crystal & symmetry & system & theory & remark & result & observed \\
\hline
Ba$_{2}$InF$_{7}$ & No. 33 & - & DFT-r2SCAN & - & theoretical density 5.41 g/cm3; E$_{compound}$ − E$_{competing}$ phases 8 meV atom⁻¹; E$_{coh}$ 4.95 eV/atom & - \\
SbAsSe$_{4}$ & No. 4 & - & r2SCAN+rVV10 & - & average volume per atom 26.8 Å^3/atom & - \\
MnFeGa$_{2}$ & No. 2 & - & DFT-r2SCAN & - & magnetic moment per atom 1.28 μB per atom & - \\
MgMoN$_{2}$ & No. 194 & - & DFT-r2SCAN & - & shear modulus μ 202 GPa; E-modulus 483 GPa & - \\
Re$_{2}$Tc$_{5}$Os$_{2}$Ge & No. 38 & - & DFT-r2SCAN & - & average volume per atom 14.2 Å^3/atom & - \\
Ag$_{2}$CuAsS$_{4}$ & No. 121 & (213) facet & r2SCAN+rVV10 & may be polar & surface energy 0.48 J/m² & - \\
ZnHfRuO$_{6}$ & No. 113 & - & DFT-r2SCAN & the magnetic order is undecided & largest atomic magnetic moment 1.04 Bohr magnetons; magnetization 0.22 T; magnitude of the spin polarization at the Fermi level 100 %; energy of the lowest non-ferromagnetic order relative to the ferromagnetic state 2.5 meV per magnetic atom & - \\
ZnInTe & No. 44 & - & r2SCAN+rVV10 & - & magnetic moment per atom 0.00 μB per atom & - \\
LiGaSn$_{7}$ & No. 215 & - & r2SCAN+rVV10 & - & magnetic moment per atom 0.00 μB per atom & - \\
NiAlGe & No. 216 & NM calculation & DFT-r2SCAN & - & theoretical density 6.02 g/cm3; E$_{coh}$ 4.46 eV/atom; electronic density of states at the Fermi level N(E$_{F}$) 0.332 per eV per atom & - \\
AlPO$_{4}$ & No. 83 & - & DFT-r2SCAN & - & shear modulus μ 88 GPa; E-modulus 225 GPa & AlPO4 (berlinite, P3121): shear modulus 33 GPa (single crystal, 298 K, isotropic average) \\
Li$_{12}$MnO$_{7}$ & No. 62 & - & r2SCAN+U & - & average volume per atom 8.7 Å^3/atom & - \\
CuGa$_{2}$RhS$_{5}$ & No. 7 & - & r2SCAN+rVV10 & - & theoretical density 4.61 g/cm3; E$_{compound}$ − E$_{competing}$ phases 28 meV atom⁻¹; E$_{coh}$ 4.19 eV/atom & - \\
Na$_{2}$Fe$_{2}$F$_{7}$ & No. 74 & - & r2SCAN+U & - & magnetic moment per atom 0.09 μB per atom & Na2Fe2F7 (weberite-derived): saturation moment per atom 0.0682 μB \\
Ag3GaI4 & P21/m & - & r2SCAN+rVV10 & - & theoretical density 5.68 g/cm3; E$_{compound}$ − E$_{competing}$ phases 126 meV atom⁻¹; E$_{coh}$ 2.53 eV/atom & - \\
Cu$_{4}$GeSi$_{3}$O$_{12}$ & No. 25 & - & r2SCAN+U+rVV10 & - & largest atomic magnetic moment 0.73 Bohr magnetons; magnetization 0.00 T; energy of the lowest non-ferromagnetic order relative to the ferromagnetic state -7 meV per magnetic atom & - \\
Ca$_{4}$TiSi$_{4}$O$_{14}$·5H$_{2}$O & No. 1 & - & r2SCAN+rVV10 & - & magnetic moment per atom 0.00 μB per atom & - \\
NiP$_{2}$Se$_{7}$ & No. 2 & - & r2SCAN+rVV10 & - & largest atomic magnetic moment 1.32 Bohr magnetons; magnetization 0.00 T; energy of the lowest non-ferromagnetic order relative to the ferromagnetic state -7 meV per magnetic atom & - \\
Al & No. 227 & - & DFT-r2SCAN & - & average volume per atom 27.4 Å^3/atom & Al (Fm-3m): volume 16.60 Å³/atom (diffraction) \\
ZnSn2Sb2 & P63/mmc & - & r2SCAN+rVV10 & - & theoretical density 6.20 g/cm3; E$_{compound}$ − E$_{competing}$ phases 175 meV atom⁻¹; E$_{coh}$ 2.73 eV/atom; electronic density of states at the Fermi level N(E$_{F}$) 0.32 per eV per atom & - \\
ZrTa$_{2}$C$_{2}$ & No. 70 & - & DFT-r2SCAN & - & magnetic moment per atom 0.00 μB per atom & - \\
MnCo$_{3}$Ni$_{4}$B$_{4}$ & No. 164 & - & DFT-r2SCAN & - & theoretical density 7.56 g/cm3; E$_{compound}$ − E$_{competing}$ phases 287 meV atom⁻¹; E$_{coh}$ 5.07 eV/atom; electronic density of states at the Fermi level N(E$_{F}$) 0.52 per eV per atom & - \\
Nb$_{4}$CrC$_{4}$ & No. 87 & - & DFT-r2SCAN & - & bulk modulus B$_{0}$ 206 GPa & - \\
Sr2MoO4 & P21/c & - & r2SCAN+DMFT on the frontier bands at 600 K, paramagnetic & - & paramagnetic band gap from DMFT on the frontier bands 2.5 eV; long-lived local moment from DMFT on the frontier bands 2 Bohr magnetons & Sr2MoO4 (I4/mmm): band gap 0 eV (a metal, no gap) \\